First-principles data

We ran MACE-MPA-0 (machine-learned potential) on h-magnesium monoxide (P63/mmc) and found that its average volume per atom is 11.2 Å³ per atom. When MgO (Fm-3m) is measured, the volume is 9.35 Å³/atom (300 K, diffraction).

We ran PBEsol on baddeleyite-type hafnium dioxide and found that its theoretical bandgap energy is 4.01 eV. Experiment gives it a band gap of 5.7 eV (monoclinic).

When Sr2ZrSnO6 (I4/m) is calculated with PBE (remark: without LO-TO splitting), the highest phonon wavenumber at q = 0 (without LO–TO splitting) is 751 cm⁻¹.

When nickel tungsten oxide (NiWO4) (P2/c) (-3% biaxial strain parallel to (100)) is calculated with PBE, the magnetic moment is 0.33 μ_B/atom.

When InB2N3 (Cmcm) is calculated with HSE06@PBE, the theoretical bandgap energy is 2.04 eV.

When Pb4SiC3 (P3m1) (at a pressure of 2 GPa) is calculated with LDA, the D(E) averaged from about 0.2 eV below to about 0.2 eV above EF is 0.259 states/eV per atom.

When a sheet of WMoO6 (+3% equibiaxial in-plane strain) is calculated with SevenNet-l3i5 (machine-learned potential), the E_strained − E_unstrained is 27.34 meV/atom and the mean in-plane 2D stress (positive = tensile) is 7.630 N/m.

When Ba2ZrTiO6 (P4/mmm) (under uniaxial strain of +4.5% in the [001] direction) is calculated with HSE06, the theoretical bandgap energy is 3.41 eV. Experiment gives unstrained Ba2ZrTiO6 (alloy, Pm-3m) a band gap of 3.3 eV (diffuse reflectance).

We ran PBE on YScB2O6 (R-3) and found that its effective mass of electrons is 1.80 m_e.

We ran r2SCAN on Nb3Co3Ge2Si (P-62m) (-3% biaxial strain parallel to (10-10)) and found that its D(E) averaged from about 0.2 eV below to about 0.2 eV above EF is 0.620 states/eV per atom, its spin polarisation in the vicinity of the Fermi level is 17.56 % and its maximum site-projected spin moment is 0.806 μB.

When Al3PN2 (Cmc21) (-1.5% uniaxial strain along [001]) is calculated with PBE, the distance from N to its farthest first-shell neighbor is 1.954 Å and the ⟨ε⊥⟩ is 0.327 %.

When a sheet of CuSn3O4 is calculated with PBEsol+D3, the D(E) averaged from about 0.2 eV below to about 0.2 eV above EF is 0.262 states/eV per atom and the maximum site-projected spin moment is 0.028 μB.

When Co3Ni2Ru (P-3m1) is calculated with PBE, the average volume per atom is 11.5 Å³ per atom.

We ran LDA on AuScSTe (R3m) (remark: doubtful) and found that its D(E) averaged from about 0.2 eV below to about 0.2 eV above EF is 0.059 states/eV per atom.

We ran r2SCAN on BaSnTi2O6 (Pmm2) (remark: doubtful) and found that its effective mass of electrons is 0.88 m_e.

We ran SCAN on Hf3SSe5 (R3) (under biaxial strain of +1% in the (0001) plane, other dimensions fixed) and found that its hole effective mass mh* harmonically averaged over directions is 0.619 m_e.

We ran PBE on GaYBN3 (P3m1) and found that its hole effective mass mh* harmonically averaged over directions is 0.615 m_e.

When Pb2TiNbO6 (P4/mmm) is calculated with PBEsol, the enthalpy of formation is -2.25 eV atom⁻¹.

We ran PBE on MnNi2O4 (Fd-3m) (remark: not the ground state) and found that its maximum site-projected spin moment is 3.464 μB.

When Co3Cu2 (P3m1) is calculated with AM05, the magnetic moment is 1.00 μ_B/atom.

We ran PBE on CuGaC2O6 (R-3) and found that its effective mass of electrons is 0.83 m_e.

When MgNbOs2C4 (P4mm) is calculated with PET-OMat-S (machine-learned potential), the enthalpy of formation is 0.50 eV atom⁻¹.

We ran PBE on AgAl (Pmmn) (+1.2% biaxial strain parallel to (010)) and found that its cell parameter a is 3.136 Å, its length of lattice vector b is 3.869 Å, its c-axis lattice parameter is 5.596 Å, its ρ is 6.595 g/cm³, its average distance from each atom to its closest neighbor is 2.742 Å and its smallest first-neighbour distance of silver is 2.742 Å.

We ran PET-MAD-S 1.6 (machine-learned potential) on YSc4N5 (I4/m) (+1% biaxial strain parallel to (110)) and found that its lowest zone-center optical phonon frequency (negative if imaginary) is 197.5 cm⁻¹.

When Ga3AlSb3As (Amm2) is calculated with PBE, the average volume per atom is 28.4 Å³ per atom.

We ran rev-vdW-DF2 on In3GaSe2S2 (R3m) and found that its hole effective mass mh* harmonically averaged over directions is 0.252 m_e.

When InGaSSe (P3m1) (-1.2% biaxial strain in the (0001) plane) is calculated with PBE+D3(BJ), the average volume per atom is 25.0 Å³ per atom.

We ran PBE on ScNi5 (P6/mmm) (-0.8% uniaxial strain along [0001]) and found that its magnetic moment is 0.25 μ_B/atom.

When AlZn (Pmma) is calculated with PBEsol (remark: doubtful), the mean Fermi speed is 12.62 10⁵ m/s.

We ran r2SCAN on Ta2Nb4AsP5 (Cm) (under uniaxial strain of -1% in the [010] direction) and found that its average volume per atom is 16.1 Å³ per atom.

We ran rev-vdW-DF2 on Mo2PtSe2Te4 (P3m1) and found that its enthalpy of formation is -0.19 eV atom⁻¹.

We ran PBEsol on iron sesquioxide (Fe2O3) (R-3c) (+2% biaxial strain parallel to (0001)) (remark: doubtful: the average over energy may be far from the value at the Fermi level itself, and can even change the other way) and found that its D(E) averaged from about 0.2 eV below to about 0.2 eV above EF is 0.814 states/eV per atom.